Compound  Symmetry  Case  measured  Functional  Remark  Result
double perovskite Ba2MgTeO6  -  -  -  PBEsol  -  longitudinal speed of sound in a polycrystal 5.962 km/s; transverse speed of sound in a polycrystal 3.502 km/s; elastic Debye temperature 487.7 K
Ga2 S2 Te2 Zn1  C2, no. 5  -  -  PBEsol  doubtful  mean electronic relative permittivity 8.728; long-wavelength refractive index (mean over directions) 2.954
Sr2Ag4AlPbGe2  C2  -  -  r2SCAN+rVV10  -  formation energy -0.32 eV/atom
Al1 V5  Cmmm, no. 65  -  -  HISS  -  calculated band gap 0.00 eV
Rh2Sn3Pb  Fmm2  -  -  PBEsol  -  formation energy -0.36 eV/atom
Cd4 S1 Se3  P-4m2, no. 115  -  -  PBEsol  -  bulk modulus 55 GPa
NbAl7  P2/m  -  -  PBEsol  -  lowest optical phonon at the zone centre (negative if imaginary) 92.96 cm⁻¹; electrons' mean free path at 300 K 7.303 nm
Ga4 P1 Sb3  Cm, no. 8  -2.4% biaxial strain in (001), no Poisson relaxation  -  CHGNet 0.3.0 (machine-learned potential)  -  energy relative to the unstrained cell 9.596 meV/atom; mean in-plane stress, positive in tension -2.441 GPa
Cu1 Gd1 Ge2 Mn1  I-4m2, no. 119  -3.6% biaxial strain in (100), no Poisson relaxation  -  PBEsol+DMFT  -  largest lasting moment of a d shell in the paramagnet 2.629 μB; largest instantaneous moment of a d shell 3.001 μB
Ge1 Zr1  Cmcm, no. 63  -3% (001) biaxial strain  -  PBEsol  without LO-TO splitting  highest zone-center phonon frequency 273 cm-1
AcAgOTe  P4/nmm  -  -  CAM-B3LYP  -  elastic constant C33 73.69 GPa; elastic constant C44 26.45 GPa; Poisson's ratio (Hill average) 0.287; longitudinal speed of sound in a polycrystal 3.510 km/s; transverse speed of sound in a polycrystal 1.919 km/s; elastic Debye temperature 219.6 K
CaZrCo2  P4/mmm  on the lattice of CaZrIr2  -  r²SCAN  -  mean distance to the nearest neighbour 2.813 Å; mean distance from the Co site to its 13 nearest neighbours 3.016 Å
Hf1 Mo1 Pd1 Ti1  F-43m, no. 216  -  -  PET-OMat-S (machine-learned potential)  -  shear modulus (Hill average) 63.39 GPa; Young's modulus (Hill average) 168.2 GPa; elastic constant C11 254.1 GPa; elastic constant C12 115.7 GPa; elastic constant C44 59.79 GPa; Poisson's ratio (Hill average) 0.327
K6O2S  P-31m  at 1.5 GPa  -  SCAN  -  calculated smallest direct gap 1.222 eV
HP3-SiS2  -  +1.6% biaxial strain in (001), no Poisson relaxation  -  r²SCAN  -  mean distance to the nearest neighbour 2.141 Å; shortest distance from S to its first shell of neighbours 2.141 Å; longest distance from S to its first shell of neighbours 2.141 Å
HfSn3S3Se5  P3m1  -  -  rVV10  -  elastic constant C13 15.99 GPa; elastic constant C33 34.70 GPa; elastic constant C44 8.64 GPa; Poisson's ratio (Hill average) 0.271
Ag1 Mg1 Pd2  Fm-3m, no. 225  -  -  PET-OMat-S (machine-learned potential)  -  shear modulus (Hill average) 26.27 GPa; Young's modulus (Hill average) 73.07 GPa; elastic constant C11 117.4 GPa; elastic constant C12 108.5 GPa; elastic constant C44 67.64 GPa; Poisson's ratio (Hill average) 0.391
Cu3Au-type VPt3  -  -1% [111] uniaxial strain  unstrained VPt3 (Cu3Au type, Pm-3m): saturation moment per atom 0.0253 μB (atomically ordered)  HSE06  doubtful  net magnetic moment 0.33 μB/atom
full-Heusler CrCo2Al  -  -  -  rSCAN  -  density of states within about 0.2 eV of the Fermi level 0.652 states/eV per atom; mean Fermi velocity 1.980 10⁵ m/s; spin polarisation near the Fermi level 90.14 %; largest spin moment on one atom 1.659 μB
La1 O6 Pb1 Sb1  P312, no. 149  +2% biaxial strain in (11-20), no Poisson relaxation  -  PBEsol  -  lowest optical phonon at the zone centre (negative if imaginary) 93.88 cm⁻¹; mean electronic relative permittivity 4.571; long-wavelength refractive index (mean over directions) 2.138
V2PdGa  P4/mmm  -  -  MACE-MPA-0 (machine-learned potential)  -  volume 13.9 Å³/atom
B2 Ba1 O6 Zr1  R-3, no. 148  -  B2 Ba1 O6 Zr1 (R3c): volume 13.07 Å³/atom (diffraction)  LAK  -  volume 13.4 Å³/atom
Ge1 Pb1 Se1 Te1  R3m, no. 160  lattice parameters set to PbSnSeTe values  -  HSE06  -  calculated band gap 1.09 eV
Cu3 Mg2 Ni1  R-3m, no. 166  -  -  r²SCAN  -  density of states within about 0.2 eV of the Fermi level 0.342 states/eV per atom
Ge1 Ti1 V1  P4/nmm, no. 129  [001], [110] shear strain component = +2.4%  -  HSE06  -  calculated band gap 0.00 eV
Al1 Ga1 In2 P4  P3m1, no. 156  at a pressure of 2 GPa  -  GAM  -  lowest optical phonon at the zone centre (negative if imaginary) 50.79 cm⁻¹
Cd4SSe2Te  P-4m2  -  -  PET-MAD-S 1.6 (machine-learned potential)  -  formation energy -0.72 eV/atom
L12 Ni3Co  -  +1.6% (001) biaxial strain  -  MEAM (force field)  -  energy relative to the unstrained cell 4.172 meV/atom; mean in-plane stress, positive in tension 3.721 GPa
Mo1 Sb1 Ti1  I4mm, no. 107  -  -  r²SCAN  -  phonon-limited resistivity at 300 K 59.0 μΩ cm
Al1 Co1 Ru1  Cmcm, no. 63  -1.6% (001) biaxial strain  -  PBEsol  -  density of states within about 0.2 eV of the Fermi level 0.950 states/eV per atom; spin polarisation near the Fermi level -10.73 %; largest spin moment on one atom 1.468 μB; energy relative to the unstrained cell 8.940 meV/atom; mean in-plane stress, positive in tension -7.156 GPa
O2 Sn1  Pnma, no. 62  lattice parameters set to PbO2 values  unstrained O2 Sn1 (rutile, P42/mnm): band gap 3.5 eV  PBEsol  -  calculated smallest direct gap 0.673 eV
Ag1 Cu1 Ga4  P4/mmm, no. 123  -  -  HSE06  -  density of states within about 0.4 eV of the Fermi level 0.255 states/eV per atom